delta′-Ti2N was studied in GFN1-xTB (tight binding), where its volume equals 12.2 Å^3/atom. As measured, Ti2N (I41/amd) has a volume of 12.58 Å³/atom (diffraction). monoclinic WMo3 (space group C2/m) (-1.5% (010) biaxial strain) was studied in r²SCAN, where its density of states within about 0.2 eV of the Fermi energy equals 0.525 states/eV per atom, its strain-induced change in total energy equals 11.50 meV per atom and its direction-averaged in-plane stress σ_ip (positive for tension) equals -7.676 GPa. monoclinic In2Sn5 (space group C2/m) was studied in SCAN (remark: doubtful: it includes the strain energy of another functional's geometry), where its formation enthalpy equals 0.12 eV atom⁻¹. Within PBE, tetragonal KMgBi (space group P4/nmm) is found to have a unit-cell edge length a of 4.933 angstrom, a c lattice constant of 8.477 angstrom, a theoretical density of 4.385 g cm⁻³, a mean nearest-neighbour (NN) spacing of 3.243 angstrom, a minimum first-shell distance around Bi of 3.020 angstrom and a longest Bi–neighbour distance in the first coordination sphere of 3.020 angstrom. In experiments on it, a = 4.881, c = 8.382 Å.